Computed values

[HSE06 hybrid DFT] MgScCu4 [F-43m], -1% uniaxial strain along [111]: atomic volume = 14.8 A^3/atom
[HSE06 hybrid DFT] cubic TiTaNbIr [F-43m, cubic], (001) in-plane biaxial strain of -0.5%: atomic volume = 15.9 A^3/atom
[PET-OMAD-S (machine-learned potential)] Ca3NF3 [Pm-3m]: atomic volume = 15.3 A^3/atom
[DFT (PBEsol)] BeZn3STe3 [R3m]: atomic volume = 24.2 A^3/atom
[r2SCAN meta-GGA] cubic PbSe2 [Pa-3, cubic], (111) in-plane biaxial strain of +1.2%: atomic volume = 31.6 A^3/atom
[PET-OMat-S (machine-learned potential)] orthorhombic InGa6As5Sb2 [Imm2, orthorhombic], external pressure of 3 GPa: atomic volume = 25.0 A^3/atom
[DFT (PBEsol)] trigonal TaTiVN3 [P3, trigonal]: atomic volume = 10.1 A^3/atom
[OFR2] Ca2SSe [R-3m]: atomic volume = 23.8 A^3/atom
[HSE06 hybrid DFT] LuScIn4S8 [C2/m], -3% biaxial strain in the (010) plane: atomic volume = 23.4 A^3/atom
[r2SCAN meta-GGA] cubic IrSbTe [P213, cubic]: atomic volume = 22.3 A^3/atom
[vdW-DF3-opt1] tetragonal Cs2CaMgAs2 [P-4m2, tetragonal]: atomic volume = 32.3 A^3/atom
[rSCAN] orthorhombic IrAlO4 [Cmmm, orthorhombic]: atomic volume = 9.8 A^3/atom
[N12] trigonal Al3BP3Sb [P3m1, trigonal]: atomic volume = 19.4 A^3/atom
[HSE06+D3] trigonal Y2H2ClI3 [P3m1, trigonal]: atomic volume = 25.2 A^3/atom
[HSE06 hybrid DFT] CaLaZr2O6 [R32]: atomic volume = 13.5 A^3/atom
[N12-SX] Zn2Ge2P3As [C2]: atomic volume = 20.5 A^3/atom
[r2SCAN meta-GGA] tetragonal WRu2Si [P4/mmm, tetragonal]: atomic volume = 13.5 A^3/atom
[DFT (PBEsol)] orthorhombic TaTiN2 [Cmc21, orthorhombic]: atomic volume = 10.1 A^3/atom
[r2SCAN+rVV10+SOC] monoclinic RbKCaSnO4 [P2/m, monoclinic], (001) in-plane biaxial strain of -3%: atomic volume = 14.5 A^3/atom
[BEEF-vdW] cubic IrLiIn2 [Fm-3m, cubic]: atomic volume = 17.7 A^3/atom; vs measured: volume 16.88 Å³/atom (diffraction)
[r2SCAN meta-GGA] hexagonal SrCo2Al9 [P6/mmm, hexagonal]: atomic volume = 17.3 A^3/atom
[HSE06 hybrid DFT] orthorhombic MgZnTh2N4 [Pmm2, orthorhombic]: atomic volume = 15.6 A^3/atom
[DFT (PBEsol)] cubic K3PS4 [I-43m, cubic]: atomic volume = 26.8 A^3/atom; vs measured: K3PS4 (Pnma): volume 26.93 Å³/atom (diffraction)
[DFT (PBEsol)] cubic LiAt [F-43m, cubic]: atomic volume = 35.0 A^3/atom
[r2SCAN meta-GGA] HfZrZn2Cu2Al2 [P-4m2]: atomic volume = 15.4 A^3/atom
[GFN1-xTB (tight binding)] orthorhombic Al3P2As [Imm2, orthorhombic], (100) in-plane biaxial strain of +1%: atomic volume = 21.7 A^3/atom
[BEEF-vdW] orthorhombic ScPdAg [Cmcm, orthorhombic]: atomic volume = 18.3 A^3/atom
[PBEsol+D3(BJ)] rock-salt BaSe: atomic volume = 34.2 A^3/atom; vs measured: volume 35.94 Å³/atom (diffraction)
[HISS] cubic Ni6In2N [Fm-3m, cubic]: atomic volume = 11.7 A^3/atom
[DFT (PBEsol)] tetragonal TaRu5 [P4/mmm, tetragonal]: atomic volume = 14.1 A^3/atom
[HSE03] LaPtAs [I41md], +3% biaxial strain in the (110) plane: atomic volume = 23.3 A^3/atom
[DFT (PBEsol)] rhombohedral Ba2LaPt3Sn3 [R32, rhombohedral]: atomic volume = 26.8 A^3/atom